{"formula": "O3S", "sg": "P21/c, no. 14", "case": "Pd atom occupying a S lattice site, 1 in 8", "xc": "r²SCAN", "calculated largest eigenvalue gap in the neighborhood of the Fermi level [eV]": 2.536, "calculated energy of the lowest unoccupied state relative to the highest occupied state [eV]": 0.383}
{"formula": "Zr2TiS6", "case": "sheet", "xc": "HSE", "calculated largest eigenvalue gap in the neighborhood of the Fermi level [eV]": 1.619, "calculated energy of the lowest unoccupied state relative to the highest occupied state [eV]": 1.619}
{"formula": "Cs2KRhCl6", "sg": "Fm-3m", "case": "neutral Cs vacancy, 40-atom cell", "xc": "HSE", "calculated largest eigenvalue gap in the neighborhood of the Fermi level [eV]": 2.980, "calculated energy of the lowest unoccupied state relative to the highest occupied state [eV]": 0.000, "total spin moment per cell [μ_B]": 1, "largest atomic spin magnetic moment [μ_B]": 0.158}
{"formula": "AgGaTe2", "sg": "I-42d, no. 122", "case": "Ti atom occupying an Ag lattice site, 1 in 8", "lab value": "undoped AgGaTe2 (chalcopyrite, I-42d): band gap 1.32 eV (298 K, direct)", "xc": "r²SCAN", "remark": "doubtful: the moment doesn't fit the electron count, so bands are partly filled on this k-mesh", "calculated largest eigenvalue gap in the neighborhood of the Fermi level [eV]": 0.291, "calculated energy of the lowest unoccupied state relative to the highest occupied state [eV]": 0.000}
{"formula": "Na3Ba3PBi2", "sg": "P31m", "case": "neutral Ba vacancy, 27-atom cell", "xc": "HSE", "calculated largest eigenvalue gap in the neighborhood of the Fermi level [eV]": 1.009, "calculated energy of the lowest unoccupied state relative to the highest occupied state [eV]": 0.000}
{"formula": "Cd3HgS6Zn2", "sg": "P3m1, no. 156", "case": "Te atom occupying a S lattice site (site 5 of 6), 1 in 18", "xc": "HSE", "calculated largest eigenvalue gap in the neighborhood of the Fermi level [eV]": 1.792, "calculated energy of the lowest unoccupied state relative to the highest occupied state [eV]": 1.792}
{"formula": "Bi2O2S", "sg": "C2/c, no. 15", "case": "Pb atom occupying a Bi lattice site, 1 in 16", "xc": "LDA", "remark": "doubtful: the moment doesn't fit the electron count, so bands are partly filled on this k-mesh", "calculated largest eigenvalue gap in the neighborhood of the Fermi level [eV]": 1.125, "calculated energy of the lowest unoccupied state relative to the highest occupied state [eV]": 0.000}
{"formula": "MnTeMoO6", "case": "S substituting for O (3-fold site) in a sheet, 1 in 24", "xc": "HSE", "remark": "not the ground state", "calculated largest eigenvalue gap in the neighborhood of the Fermi level [eV]": 2.171, "calculated energy of the lowest unoccupied state relative to the highest occupied state [eV]": 2.171, "total spin moment per cell [μ_B]": 20, "largest atomic spin magnetic moment [μ_B]": 4.391}
{"formula": "SSeW", "sg": "P-6m2, no. 187", "lab value": "SSeW (P3m1): optical gap 1.9 eV (film, 1 layer, 0 K, photoluminescence)", "xc": "rev-vdW-DF2", "calculated largest eigenvalue gap in the neighborhood of the Fermi level [eV]": 0.844, "calculated energy of the lowest unoccupied state relative to the highest occupied state [eV]": 0.844}
{"formula": "beta-Ga2Se3", "case": "Nb atom occupying a Ga lattice site (site 2 of 2), 1 in 12", "lab value": "undoped Ga2Se3 (β, Cc): band gap 1.96 eV (300 K, indirect, electroabsorption)", "xc": "SCAN+rVV10", "calculated largest eigenvalue gap in the neighborhood of the Fermi level [eV]": 0.809, "calculated energy of the lowest unoccupied state relative to the highest occupied state [eV]": 0.809}
{"formula": "Zn3Al2Se6", "sg": "R3", "case": "In substituting for Zn, 8.33% In", "xc": "HSE", "calculated largest eigenvalue gap in the neighborhood of the Fermi level [eV]": 1.865, "calculated energy of the lowest unoccupied state relative to the highest occupied state [eV]": 0.305, "largest atomic spin magnetic moment [μ_B]": 0.236}
{"formula": "Cs2CO3", "sg": "P21/c", "case": "neutral O vacancy (site 2 of 3), 24-atom cell", "xc": "HSE", "calculated largest eigenvalue gap in the neighborhood of the Fermi level [eV]": 2.966, "calculated energy of the lowest unoccupied state relative to the highest occupied state [eV]": 2.966}
{"formula": "CdMgO3Zn", "sg": "P63mc, no. 186", "xc": "HSE", "calculated largest eigenvalue gap in the neighborhood of the Fermi level [eV]": 2.092, "calculated energy of the lowest unoccupied state relative to the highest occupied state [eV]": 2.092}
{"formula": "CsNiCl3-type Br3CdCs", "lab value": "optical gap 4.1 eV (experimental value quoted from earlier work)", "xc": "r²SCAN", "calculated largest eigenvalue gap in the neighborhood of the Fermi level [eV]": 3.593, "calculated energy of the lowest unoccupied state relative to the highest occupied state [eV]": 3.593}
{"formula": "AlN2Sc", "sg": "P4mm, no. 99", "case": "neutral Al-site vacancy (site 1 of 3), 48-atom cell", "xc": "PBE0", "remark": "doubtful: the moment doesn't fit the electron count, so bands are partly filled on this k-mesh", "calculated largest eigenvalue gap in the neighborhood of the Fermi level [eV]": 0.963, "calculated energy of the lowest unoccupied state relative to the highest occupied state [eV]": 0.000, "total spin moment per cell [μ_B]": 0.750, "largest atomic spin magnetic moment [μ_B]": 0.162}
{"formula": "Al2GaIn3P6", "sg": "Cm, no. 8", "case": "neutral P-site vacancy (site 5 of 6), 36-atom cell", "xc": "HSE", "calculated largest eigenvalue gap in the neighborhood of the Fermi level [eV]": 1.212, "calculated energy of the lowest unoccupied state relative to the highest occupied state [eV]": 0.000}